Simulation summary

At the PBE+D3(BJ) level, 3R-molybdenum disulfide (R3m, #160) ((0001) biaxial strain, ε = -0.5%) (remark: without LO-TO splitting) shows a highest phonon wavenumber at q = 0 (without LO–TO splitting) of 465 cm-1. In experiments on unstrained MoS2 (P63/mmc), the highest zone-centre phonon is 470 cm⁻¹ (300 K, infrared reflectivity).

At the PBE+U level, KGeVO4 (Pna21, #33) shows a heat of formation of -2.25 eV/atom.

At the PBE+U level, Ca2MgCr2O7 (Cmc21) shows a lattice parameter a of 19.28 angstrom, a b of 5.181 angstrom and a unit cell dimension c of 5.384 angstrom.

At the DFT (PBE) level, Cs2RbInF6 (Fm-3m, #225) (remark: without LO-TO splitting) shows a highest phonon wavenumber at q = 0 (without LO–TO splitting) of 469 cm-1.